Calculated properties

PbHfSr<sub>2</sub>O<sub>6</sub> (P4/mmm, No. 123) / HSEsol / calculated minimum vertical band gap 2.604 eV
Co<sub>2</sub>CaO<sub>4</sub> (Pnma, No. 62), uniaxial strain ε = +1% along [100] / HSE / calculated minimum vertical band gap 3.492 eV
SnSi<sub>5</sub> (Imm2, No. 44), at 2 GPa / HSE06@PBE / calculated minimum vertical band gap 1.059 eV
Zn<sub>2</sub>MgO<sub>3</sub> (Cm, No. 8), Cm-ordered, unlike-pair fraction 39% / HSE06@PBE / calculated minimum vertical band gap 3.290 eV; vs lab value: Zn2MgO3 (alloy, P63mc): band gap 3.99 eV (film, optical transmission)
Sn<sub>4</sub>S<sub>7</sub>Te (R3m, No. 160) / HSE06@PBE / calculated minimum vertical band gap 0.846 eV
4H-SiC, uniaxial strain ε = +2% along [11-20] / RPBE+D3 / calculated minimum vertical band gap 3.321 eV; vs lab value: unstrained SiC (cubic, F-43m): smallest direct gap 6.0 eV (300 K)
cubic perovskite SnPbO<sub>3</sub> / HSEsol / calculated minimum vertical band gap 3.599 eV; vs lab value: SnPbO3 (Fd-3m): band gap 2.8 eV (powder, UV-vis diffuse reflectance)
CdZnHf4O10 (Amm2) / vdW-DF-cx / calculated minimum vertical band gap 3.741 eV
rock-salt PbTe (Fm-3m, No. 225), -2% equibiaxial strain in (001) / PBE0 / calculated minimum vertical band gap 1.594 eV; vs lab value: unstrained PbTe (rocksalt, Fm-3m): smallest direct gap 0.32 eV (300 K, direct)
Zr<sub>2</sub>LaNaO<sub>6</sub> (I-42m, No. 121) / HSE06@PBE / calculated minimum vertical band gap 5.709 eV
Pb<sub>3</sub>ZnO<sub>4</sub> (I4mm, No. 107) / HSE06@PBE / calculated minimum vertical band gap 3.164 eV
wurtzite BP, -1% equibiaxial strain in (0001) / GGA-PBEsol / calculated minimum vertical band gap 2.756 eV; vs lab value: BP (F-43m): smallest direct gap 4.25 eV (film, photo- and electroreflectance)
BN (Fmm2, No. 42), (010) plane strained biaxially by +2.4%, remaining dimensions unchanged / rev-vdW-DF2 / calculated minimum vertical band gap 4.319 eV; vs lab value: BN (hexagonal (layered), P63/mmc): smallest direct gap 6.42 eV (film, 300 K, photocurrent excitation spectroscopy)
AlBaSiH (P3m1, No. 156), -2.4% equibiaxial strain in (0001) / LDA / calculated minimum vertical band gap 1.339 eV
SnGeSi<sub>4</sub> (P3m1, No. 156), uniaxial strain ε = +1.5% along [1-100] / HSE / calculated minimum vertical band gap 0.711 eV
CsBr (Fm-3m, No. 225), in the unit cell of CsCl / LDA / calculated minimum vertical band gap 4.302 eV; vs lab value: unstrained CsBr (Pm-3m): band gap 7.3 eV